First-principles data

According to DFT (PBEsol), PtIr₃Cu₆ [P6̄m2, hexagonal] (at 8 GPa) has a lattice constant a of 2.625 Å, a lattice constant c of 20.97 Å, a density of 15.31 g/cm³, a mean distance to the nearest neighbour of 2.533 Å, a shortest distance from Cu to its first shell of neighbours of 2.480 Å and a longest distance from Cu to its first shell of neighbours of 2.625 Å.
At the RPBE+D3 level, Al₅GaN₆ [P31m, trigonal] (+2% biaxial strain in the (11-20) plane) shows a calculated band gap of 3.39 eV.
According to WC, SnHgCO [R3m, rhombohedral] (+1.8% shear strain between [1-100] and [0001]) has an energy relative to the unstrained cell of 0.576 meV/atom and a shear stress of 0.621 GPa.
At the DFT (PBEsol) level, CuCr2S4 [Fd-3m] shows a volume of 16.3 Å³ per atom. Measurements on CuCr2S4 (Fd-3m) find a volume of 16.91 Å³/atom (diffraction).
At the DFT (PBEsol) level, Zr₂GeSiO₈ [Pm, monoclinic] shows a density of 5.331 g/cm³, a mean distance to the nearest neighbour of 1.903 Å, a lattice constant a of 4.541 Å, a lattice constant b of 3.048 Å, a lattice constant c of 9.254 Å and a β of the conventional cell of 90.48 °.
According to PBE+D3(BJ), TiGeS₃Se [P3m1, trigonal] (on the lattice of SnGeS3Se) has a density of states within about 0.2 eV of the Fermi level of 0.123 states/eV per atom.
According to DFT (PBEsol), NbZrN₂ [R3̄m, rhombohedral] has a volume of 11.1 Å³ per atom.
At the GFN1-xTB (tight binding) level, MoW₂NbS₈ [Pmm2, orthorhombic] shows a density of states within about 0.4 eV of the Fermi level of 0.297 states/eV per atom.
According to vdW-DF, PdIrSi [P-62m] has a density of states within about 0.2 eV of the Fermi level of 0.592 states/eV per atom.
At the DFT (r2SCAN) level, SiGe [P3m1] shows a shear modulus (Hill average) of 62.90 GPa, a Young's modulus (Hill average) of 151.3 GPa, an elastic constant C11 of 179.5 GPa, an elastic constant C12 of 45.12 GPa and an elastic constant C13 of 27.08 GPa.
According to PBE+D3(BJ), ScB₇N₈ [Imm2, orthorhombic] has a calculated band gap of 0.00 eV.
According to PBE0@PBE, MgGe₂HfO₅ [P3m1, trigonal] has a calculated smallest direct gap of 3.300 eV.
According to GW (G₀W₀@PBE), Al₂B₂N₃As [Pmm2, orthorhombic] has a calculated band gap of 1.75 eV.
At the DFT (PBEsol) level, a 2D slab of In₂SbF shows an electron effective mass of 0.04 electron masses.
At the SCAN level, CuPt-ordered Ga2AsSb [R3m] shows a density of states within about 0.2 eV of the Fermi level of 0.013 states/eV per atom.
According to PBE0@PBE, MoWS₄ [P6̄m2, hexagonal] (+3% biaxial strain in the (0001) plane) has a calculated band gap of 1.52 eV. When unstrained MoWS4 (alloy, P63/mmc) is measured, the band gap is 1.4 eV (photoluminescence at ambient conditions).